cubic La3SnO [Pm-3m, #221] by DFT (r2SCAN) -> formation energy per atom -1.68 eV per atom
Te2SeO7 [Pmn21] by r2SCAN+rVV10 -> formation energy per atom -0.94 eV per atom
rhombohedral CrP2Se6 [R3, #146] by DFT (r2SCAN) -> formation energy per atom -0.29 eV per atom
chalcopyrite MgSiAs2 [I-42d, #122] by DFT (r2SCAN) -> formation energy per atom -0.42 eV per atom
Nb5Ga [Cmmm] by DFT (r2SCAN) -> formation energy per atom -0.15 eV per atom
monoclinic Ca5ScO6 [C2/m, #12] by DFT (r2SCAN) -> formation energy per atom -3.17 eV per atom
Lu3B5O12 [Pmna] by DFT (r2SCAN) -> formation energy per atom -3.15 eV per atom
orthorhombic K2MgTe2 [Ibam, #72] by r2SCAN+rVV10 -> formation energy per atom -1.23 eV per atom
SnWO4 [Pnna] by hybrid DFT (HSE06) -> formation energy per atom -1.83 eV per atom [expt.: SnWO4 (phase not stated): formation enthalpy -1163 kJ/mol, or -2.009 eV/atom (298 K)]
Zn2SeS [P-4m2] by hybrid DFT (HSE06) -> formation energy per atom -0.91 eV per atom
tetragonal MoPd8 [I4/mmm, #139] by DFT (r2SCAN) -> formation energy per atom -0.09 eV per atom
orthorhombic CaSn2Sb2 [Cmcm, #63] by r2SCAN+rVV10 -> formation energy per atom -0.39 eV per atom
orthorhombic La3Mg2Ga9 [Immm, #71] by DFT (r2SCAN) -> formation energy per atom -0.57 eV per atom
cubic Ho4AsS3 [Pm-3m, #221] by DFT (r2SCAN) -> formation energy per atom -2.17 eV per atom
triclinic Sr12Mn6O23 [P-1, #2] by r2SCAN+U -> formation energy per atom -2.75 eV per atom
Ag2HgGeS4 [I-4] by r2SCAN+rVV10 -> formation energy per atom -0.28 eV per atom
orthorhombic Sc4Bi3Se [Cmmm, #65] by DFT (PBEsol) -> formation energy per atom -0.94 eV per atom
hexagonal ScGaO3 [P6_3cm, #185] by PBE0 -> formation energy per atom -2.86 eV per atom
trigonal Ba3CdNb2O9 [P-3m1, #164] by DFT (r2SCAN) -> formation energy per atom -2.97 eV per atom
hexagonal Gd3WO6(BO3) [P6_3, #173] by DFT (r2SCAN) -> formation energy per atom -3.27 eV per atom
trigonal Na2VS2F [P-3m1, #164] by r2SCAN+rVV10 -> formation energy per atom -1.86 eV per atom
tetragonal ordered ZnSe0.75S0.25 [I-42m, #121] by r2SCAN+rVV10 -> formation energy per atom -0.86 eV per atom
orthorhombic CaFe2O4 [Cmcm, #63] by DFT (r2SCAN) -> formation energy per atom -2.13 eV per atom [expt.: CaFe2O4 (Pnma): formation enthalpy -1480 kJ/mol (298 K, thermochemical tables)]
CaZn2N2 [P-3m1] by r2SCAN+rVV10 -> formation energy per atom -0.60 eV per atom
monoclinic Bi2OSe2 [C2/m, #12] by r2SCAN+rVV10 -> formation energy per atom -0.72 eV per atom
tetragonal SrPd2Zn2 [I4/mmm, #139] by DFT (r2SCAN) -> formation energy per atom -0.56 eV per atom
triclinic Ag2CdSiTe2Se2 [P1, #1] by DFT (r2SCAN) -> formation energy per atom -0.33 eV per atom
Ba5Cr5O14 [P-3m1] by DFT (r2SCAN) -> formation energy per atom -2.71 eV per atom
tetragonal CuZn2AlS4 [I-42m, #121] by r2SCAN+rVV10 -> formation energy per atom -0.97 eV per atom
In2BiAs [I-42d] by HSE06+D3 -> formation energy per atom -0.10 eV per atom
Y8P3S4 [C2/m] by DFT (r2SCAN) -> formation energy per atom -2.00 eV per atom
cubic IrHgIn3 [Pm-3m, #221] by DFT (r2SCAN) -> formation energy per atom -0.22 eV per atom